ordered PtS0.25Se1.75, antimony substituting for platinum (site 1 of 3) in a sheet, on 1 of 8 sublattice sites by DFT (PBE) (remark: doubtful: the moment doesn't fit the electron count, so bands are partly filled on this k-mesh) => computed widest gap in the density of states around EF 1.131 eV, computed HOMO-LUMO gap 0.000 eV
K3ClI2 (C2/m, no. 12), (11-20) biaxial strain ε∥ = +2.4%, ordered-cell indexing by DFT (PBEsol) => computed widest gap in the density of states around EF 3.626 eV, computed HOMO-LUMO gap 3.626 eV
HfSnO4 (Cmmm, no. 65), +3% biaxial strain in the (001) plane, {001} in the parent tetragonal cell by HSE06 hybrid DFT => computed widest gap in the density of states around EF 3.761 eV, computed HOMO-LUMO gap 3.761 eV
InAlB4N6 (Cm), Zn substituting for B (site 2 of 4), 1 in 12 by DFT (PBEsol) => computed widest gap in the density of states around EF 2.809 eV, computed HOMO-LUMO gap 0.000 eV
ZrVF6 (I4/mmm, no. 139), tungsten substituting for vanadium, on 1 of 4 sublattice sites by DFT (PBEsol) => computed widest gap in the density of states around EF 0.425 eV, computed HOMO-LUMO gap 0.000 eV
ordered SnS0.25Se1.75, neutral sulfur on the selenium site (site 4 of 7) in a sheet, 36-atom supercell by DFT (PBE) => computed widest gap in the density of states around EF 0.810 eV, computed HOMO-LUMO gap 0.810 eV
MgCd5S3Te3 (Pm), Al substituting for Cd (site 4 of 5), 20% Al by DFT-LDA => computed widest gap in the density of states around EF 0.473 eV, computed HOMO-LUMO gap 0.000 eV
ordered Ge2.5Si0.5N4 (I-4, no. 82) by HSE06 hybrid DFT => computed widest gap in the density of states around EF 3.665 eV, computed HOMO-LUMO gap 3.665 eV
Ga3Al3P5As (Pmm2) by revPBE+D3(BJ) => computed widest gap in the density of states around EF 1.503 eV, computed HOMO-LUMO gap 1.503 eV
YAl5N6 (P3m1, no. 156) by DFT (PBE) => computed widest gap in the density of states around EF 2.600 eV, computed HOMO-LUMO gap 2.600 eV
Na2Zn2S3 (P21/c, no. 14), lead substituting for sodium, on 1 of 8 sublattice sites by PW91 => computed widest gap in the density of states around EF 1.904 eV, computed HOMO-LUMO gap 0.334 eV; vs measured: undoped Na2Zn2S3 (C2/c): band gap 3.6 eV (powder, diffuse reflectance)
Ba2GeSe2Te2 (P21/m, no. 11) by rSCAN => computed widest gap in the density of states around EF 0.949 eV, computed HOMO-LUMO gap 0.949 eV